DFT results

Within r²SCAN, AgAu2Cu5 (Cmmm) is found to have a calculated band gap of 0.00 eV.

Within optPBE-vdW, NbMo2VSi4 (Pmm2) is found to have a density of states within about 0.2 eV of the Fermi level of 0.598 states/eV per atom.

Within DFT-LDA, TiMnRhGe (F-43m) (remark: without LO-TO splitting) is found to have a highest zone-center phonon of 267 cm-1.

Within LAK, NbMoCo2 (Cmmm) is found to have a calculated band gap of 0.00 eV.

Within WC, Au2Ag2In3Sn5 (Fmm2) is found to have a formation energy of -0.06 eV/atom.

Within DFT-LDA, Li4CuNF2 (Immm) is found to have a lowest optical phonon at the zone centre (negative if imaginary) of -124.7 cm⁻¹.

Nb2W3Co4 (P-3m1) was studied in PBEsol+SOC, where its density of states within about 0.2 eV of the Fermi level equals 1.111 states/eV per atom, its largest spin moment on one atom equals 1.495 μB and its largest orbital moment on one atom, in size equals 0.119 μB.

Within HSE06+D3, Ga2TeSe (P-6m2) is found to have a calculated smallest direct gap of 1.017 eV. When GaTe0.5Se0.5 (alloy, monoclinic, C2/m) is measured, the band gap is 1.8 eV (nanostructure, photoluminescence).

Within SCAN, AlNbO4 (Cmmm) (uniaxially strained by +3% along [100]) is found to have a volume of 10.5 Å³/atom.

Within GGA-PBEsol, CaRuRhP2 (I-4m2) is found to have a bulk modulus of 138 GPa.

CaZrCl6 (Fm-3m) was studied in r²SCAN (remark: without LO-TO splitting), where its highest zone-center phonon equals 354 cm-1.

Within DFT-LDA, HfTiBS (P-3m1) (remark: doubtful: it includes the strain energy of another functional's geometry) is found to have a formation energy of -1.24 eV/atom.

Zn2Sn (Fm-3m) was studied in PET-MAD-S 1.6 (machine-learned potential), where its volume equals 21.3 Å³/atom.

CsY2TlSe4 (P-6m2) was studied in GGA-PBEsol (remark: without LO-TO splitting), where its highest zone-center phonon equals 224 cm-1.

Within CHGNet 0.3.0+D3(BJ) (machine-learned potential), Cd2Mg2S3Se (Pmm2) (under 2 GPa) is found to have a volume of 23.6 Å³/atom.

Within GGA-PBEsol, MgTiRu2 (P4/mmm) is found to have a resistivity times mean free path, ρλ (mean over directions) of 6.969 10⁻¹⁶ Ω m², a resistivity times mean free path, ρλ (in the basal plane) of 7.558 10⁻¹⁶ Ω m², a resistivity times mean free path, ρλ (along c) of 6.030 10⁻¹⁶ Ω m², a Poisson's ratio (Hill average) of 0.295, a longitudinal speed of sound in a polycrystal of 5.822 km/s and a transverse speed of sound in a polycrystal of 3.137 km/s.